Calculated properties

[PBEsol] rock-salt YN (space group Fm-3m): volume = 14.3 Å³/atom; vs observed: volume 14.50 Å³/atom (diffraction)
[rev-vdW-DF2] MnBi2P2I2 (space group R-3m, #166): lattice constant a = 4.048 Å, lattice constant c = 40.95 Å, density = 6.762 g/cm³, mean distance to the nearest neighbour = 2.886 Å, shortest distance from P to its first shell of neighbours = 2.685 Å, longest distance from P to its first shell of neighbours = 2.838 Å
[r2SCAN] BaHfGe2Cl (space group Cc, #9), -1.2% uniaxial strain along [100]: lattice constant a = 16.21 Å, lattice constant b = 5.406 Å, lattice constant c = 6.159 Å, density = 6.258 g/cm³, mean distance to the nearest neighbour = 2.703 Å, shortest distance from Cl to its first shell of neighbours = 2.618 Å
[SevenNet-0 (machine-learned potential)] LaYAl2O6 (space group Imm2), -4.5% uniaxial strain along [001]: energy relative to the unstrained cell = 19.96 meV/atom, uniaxial stress, positive in tension = -13.04 GPa
[PET-MAD-S 1.6 (machine-learned potential)] β′-AgZn (space group Pm-3m, #221), +1.5% shear strain between [001] and [110]: energy relative to the unstrained cell = 0.695 meV/atom, shear stress = 0.937 GPa
[PBE] TaP (space group P-6m2), +1.2% biaxial strain in the (0001) plane: lowest optical phonon at the zone centre (negative if imaginary) = 326.0 cm⁻¹
[PBE+D3(BJ)] Sb2SSeI2 (space group P21/m, #11), -2.4% uniaxial strain along [001]: lattice constant a = 8.576 Å, lattice constant b = 4.111 Å, lattice constant c = 10.02 Å, density = 5.723 g/cm³, mean distance to the nearest neighbour = 2.760 Å, shortest distance from S to its first shell of neighbours = 2.509 Å
[PET-OMAD-S (machine-learned potential)] Al6N3PAs2 (space group Cm, #8), -4.5% uniaxial strain along [001]: volume = 15.0 Å³/atom
[Stillinger-Weber (force field)] cadmium mercury zinc telluride (CdHgZnTe3) (space group P3m1, #156): bulk modulus = 46 GPa
[PBEsol] ordered Al0.5Ga0.5N (space group P3m1, #156): density = 4.739 g/cm³, mean distance to the nearest neighbour = 1.909 Å, lattice constant a = 3.147 Å, lattice constant c = 5.096 Å, mean distance from the Al site to its 4 nearest neighbours = 1.904 Å
[PET-OMAD-S (machine-learned potential)] Cs2Ni3P2I2 (space group Fmm2): volume = 28.4 Å³/atom
[PBEsol] ordered NiGe0.25Si0.75 (space group R3, #146), -1.5% biaxial strain in the (0001) plane: strain normal to the (0001) plane = 1.687 %
[PBE] magnesium sulfide (MgS) (space group P63mc, #186): density = 2.025 g/cm³, mean distance to the nearest neighbour = 2.466 Å, lattice constant a = 4.036 Å, lattice constant c = 19.66 Å, mean distance from the Mg site to its 4 nearest neighbours = 2.467 Å; vs observed: MgS (Fm-3m): density 2.66 g/cm³ (calculated from X-ray cell)
[PET-MAD-S 1.6 (machine-learned potential)] ordered Zr0.25Ti0.75Si (space group P21/m, #11), +0.75% uniaxial strain along [010]: volume = 15.6 Å³/atom
[PBEsol] Fe3C2Ge (space group P63/mmc), on the lattice of Ti3C2Ge: density of states within about 0.4 eV of the Fermi level = 0.852 states/eV per atom, spin polarisation near the Fermi level = -34.94 %, largest spin moment on one atom = 1.774 μB
[rigid-ion Morse (force field)] barium titanium tin oxide (Ba2TiSnO6) (space group P4/mmm, #123), -1% uniaxial strain along [001]: energy relative to the unstrained cell = 0.773 meV/atom, uniaxial stress, positive in tension = -1.854 GPa
[PBE+D3(BJ)] W4Se5Te3 (space group P3m1), -1.2% biaxial strain in the (0001) plane: hole mass (harmonic mean over directions) = 1.301 m_e, energy relative to the unstrained cell = 4.144 meV/atom, mean in-plane stress, positive in tension = -2.575 GPa
[PBE] CdHgIn2Al2O8 (space group Pm, #6), -2.4% biaxial strain in the (001) plane: longest distance from In to its first shell of neighbours = 2.228 Å, strain normal to the (001) plane = 2.003 %
[HSE06] magnesium iodide (MgI2) (space group P42/nmc, #137): calculated band gap = 4.32 eV
[PBE] Li3AuBr4 (space group I4/mmm): formation energy = -1.17 eV/atom
[LDA] titanium selenide (TiSe2), sheet: density of states within about 0.2 eV of the Fermi level = 0.312 states/eV per atom
[PBEsol] Ti3Co3SnSi2 (space group P-62m): volume = 13.7 Å³/atom
[LDA] cerium yttrium cobalt silicide (CeYCo4Si4) (space group C2/m, #12), -2% biaxial strain in the (001) plane (remark: doubtful): density of states within about 0.2 eV of the Fermi level = 0.851 states/eV per atom
[PBEsol] α-Sn (space group Fd-3m), +1.6% uniaxial strain along [001]: volume = 34.9 Å³/atom; vs observed: unstrained Sn (Fd-3m): volume 34.19 Å³/atom (diffraction)
[AM05] ordered ZnS0.5Se0.5 (space group P3m1, #156): calculated smallest direct gap = 1.321 eV
[PBEsol] PbSiO4 (space group Cmmm, #65), on the lattice of HfSiO4: mean distance to the nearest neighbour = 1.815 Å, mean distance from the Pb site to its 6 nearest neighbours = 2.092 Å
[PET-OMat-S+D3(BJ) (machine-learned potential)] cadmium zinc niobium sulfide (CdZnNb2S7) (space group C2, #5), +0.75% biaxial strain in the (001) plane: volume = 23.7 Å³/atom
[PET-OMAD-S (machine-learned potential)] chalcopyrite ZnSiSb2 (remark: without LO-TO splitting): highest zone-center phonon frequency = 336 cm-1
[PBE] Ag-Cu-Sn compound Ag5CuSn2 (space group Pmm2, #25), +2.4% uniaxial strain along [100]: lattice constant a = 4.899 Å, lattice constant b = 5.911 Å, lattice constant c = 5.192 Å, density = 9.280 g/cm³, mean distance to the nearest neighbour = 2.913 Å, shortest distance from Sn to its first shell of neighbours = 2.924 Å
[WC] CdZn4S5 (space group R3m): hole mass (harmonic mean over directions) = 0.491 m_e
[PBE] zirconium niobium nitride (ZrNb5N6) (space group Cmmm, #65), at 9 GPa: density of states within about 0.4 eV of the Fermi level = 0.445 states/eV per atom
[r2SCAN] GeSiCSn (space group R3m, #160): formation energy = 0.34 eV/atom